Compound & Symmetry & Case & lab value & Theory & Remark & Volume [Å3/atom] \\
\hline
LiH$_{3}$O$_{2}$ & No. 12 & (001) biaxial strain, ε = +1.5% & unstrained LiH3O2 (C2/m): volume = 7.59 Å³/atom (diffraction) & rev-vdW-DF2 & - & 7.6 \\
Mn$_{6}$ZnSn & No. 6 & - & - & MACE-MPA-0 (machine-learned potential) & doubtful & 13.3 \\
La$_{3}$Ru$_{2}$Pb$_{3}$ & No. 12 & - & - & PET-OMat-S (machine-learned potential) & - & 27.4 \\
Sn3SeTe2 & I4/mmm & +1% uniaxial strain along [001] & - & r²SCAN & - & 30.9 \\
MgLaPd$_{4}$In$_{2}$ & No. 166 & - & - & GGA-PBEsol & - & 19.0 \\
HfMoSi & No. 62 & - & - & r²SCAN & - & 16.4 \\
Ba$_{2}$SnTiO$_{6}$ & No. 225 & -4.5% uniaxial strain parallel to [110] & - & r²SCAN & - & 13.1 \\
Zr$_{2}$NiS$_{4}$ & No. 8 & -3% uniaxial strain parallel to [010] & - & r²SCAN & - & 19.0 \\